When a sheet of SnW₂S₃Se₃ is calculated with rVV10 (remark: doubtful: it includes the strain energy of another functional's geometry), the formation energy is -0.16 eV per atom.
We ran PET-OMat-S (machine-learned potential) on CdZnSSe (P3m1) (-1% (0001) biaxial strain) and found that its average volume per atom is 24.5 Å³/atom.
We ran SCAN on marcasite-type RuSb2 (Pnnm) (-1.2% biaxial strain in the (001) plane) and found that its average volume per atom is 20.8 Å³/atom. As measured, unstrained RuSb2 (Pnnm) has a volume of 21.05 Å³/atom (diffraction).
When Sn₄S₇Se (R3m) is calculated with PBEsol, the calculated minimum direct band gap is 0.844 eV.
We ran PET-OMAD-S (machine-learned potential) on Sr₂YInTe₅ (Cmc2₁) and found that its incompressibility is 33 GPa.
When YInN₂ (P4/mmm) is calculated with PET-MAD-S 1.6 (machine-learned potential), the incompressibility is 161 GPa.
We ran PBE on MoP (P-6m2) and found that its average volume per atom is 14.6 Å³/atom. In experiments on it, the volume is 14.35 Å³/atom (diffraction).
We ran MS2 on a sheet of PtSSe (-1% in-plane biaxial strain) (remark: doubtful) and found that its ionization energy is 6.54 eV.
When Mg4PCl5 (P-62m) is calculated with PBE, the average volume per atom is 25.1 Å³/atom.
When ScBi2FeO6 (R3) (-1% biaxial strain in the (0001) plane) is calculated with PBE+U, the magnetic moment per atom is 0.50 μB/atom.
We ran r2SCAN on CsPtCoF₅ (Imma) and found that its magnetic moment per atom is 0.00 μB/atom.
We ran PBEsol on Cd₄ZnHgTe₆ (Pm) (+1.5% strain applied along the [010] axis) and found that its average volume per atom is 33.4 Å³/atom.
We ran LDA on MgZn₃Se₄ (P3m1) (+1.5% (0001) biaxial strain) and found that its ΔE vs. the undeformed cell is 3.658 meV atom⁻¹ and its average of the two in-plane principal stresses (tension taken as positive) is 1.799 GPa.
We ran PBE on Fe₂Co₂Ni (R3m) (-1.5% (0001) biaxial strain) and found that its a is 2.471 Å, its length of lattice vector c is 31.30 Å, its density ρ is 8.674 g/cc, its nearest-neighbor distance averaged over all atoms is 2.465 Å, its minimum first-shell coordination distance d_min of Fe is 2.471 Å and its distance from Fe to its farthest first-shell neighbor is 2.602 Å.
When MgZnSn₄O₁₀ (Amm2) (+2% (001) biaxial strain) is calculated with r2SCAN, the average volume per atom is 13.4 Å³/atom.
We ran PBEsol on VMnZn₆ (P4/mmm) (-1.6% (001) biaxial strain) (remark: doubtful) and found that its a is 3.712 Å, its length of lattice vector c is 7.496 Å, its density ρ is 8.010 g/cc, its nearest-neighbor distance averaged over all atoms is 2.620 Å, its minimum first-shell coordination distance d_min of Mn is 2.619 Å and its distance from Mn to its farthest first-shell neighbor is 2.625 Å.
When CdSnSe₂ (P4mm) is calculated with LDA, the density of states within about 0.2 eV of the Fermi energy is 0.246 states/eV per atom and the average Fermi velocity is 4.192 10⁵ m/s.
When PbSiGe2 (P3m1) is calculated with PBEsol, the a is 4.141 Å, the length of lattice vector c is 13.94 Å, the density ρ is 6.104 g/cc, the nearest-neighbor distance averaged over all atoms is 2.498 Å, the minimum first-shell coordination distance d_min of Si is 2.396 Å and the distance from Si to its farthest first-shell neighbor is 2.678 Å.
When TaNb₃V₂N₆ (P3m1) ((0001) biaxial strain, ε∥ = +1.5%, ε⊥ = 0) is calculated with r2SCAN, the density of states within about 0.4 eV of the Fermi energy is 0.160 states/eV per atom, the ΔE vs. the undeformed cell is 10.81 meV atom⁻¹ and the average of the two in-plane principal stresses (tension taken as positive) is 11.42 GPa.
When K₅PS₄Cl₂ (Amm2) is calculated with PET-OMAD-S (machine-learned potential) (remark: without LO-TO splitting), the highest-frequency Γ mode without LO–TO splitting is 534 cm-1.
We ran PW91 on Ag2Mg2CO (R3m) and found that its calculated bandgap energy is 0.00 eV.
When RbAgO (I4/mmm) (initial space group I4̄) is calculated with HSE06@PBE, the calculated bandgap energy is 2.98 eV.
We ran GFN1-xTB (tight binding) on AlB₆N₆Sb (Fmm2) and found that its calculated bandgap energy is 0.00 eV.
We ran PET-MAD-S 1.6 (machine-learned potential) on Al₄Sb₃As (P4̄3m) and found that its incompressibility is 54 GPa.
When AuAgBrI (P3m1) is calculated with PET-MAD-S 1.6+D3(BJ) (machine-learned potential), the average volume per atom is 29.0 Å³/atom.
When ScPb₂NbO₆ (Amm2) (-2% (100) biaxial strain) is calculated with PBE, the average volume per atom is 14.0 Å³/atom.
We ran mBJ on GeTiO₃ (P4mm) and found that its directional harmonic mean hole mass ⟨1/mh*⟩⁻¹ is 0.730 m0.
We ran mBJ on AlGa₂P₃ (I4̄m2) ((001) biaxial strain, ε∥ = +3%, ε⊥ = 0) and found that its calculated bandgap energy is 2.29 eV.
We ran MACE-MPA-0 (machine-learned potential) on FePtNi2 (Pmm2) and found that its formation energy is -0.15 eV per atom.
When NaCrO₂ (C2/m) (-4.5% (001) biaxial strain) is calculated with revTPSS, the magnetic moment per atom is 0.00 μB/atom.
When a sheet of SnSeTe (keeping the WSeTe lattice) is calculated with r2SCAN (remark: doubtful), the work function is 5.56 eV.
We ran MACE-MPA-0+D3(BJ) (machine-learned potential) on T2-MgAl2C2 (P-3m1) (+2.4% biaxial strain in the (0001) plane) and found that its ΔE vs. the undeformed cell is 15.73 meV atom⁻¹ and its average of the two in-plane principal stresses (tension taken as positive) is 8.844 GPa.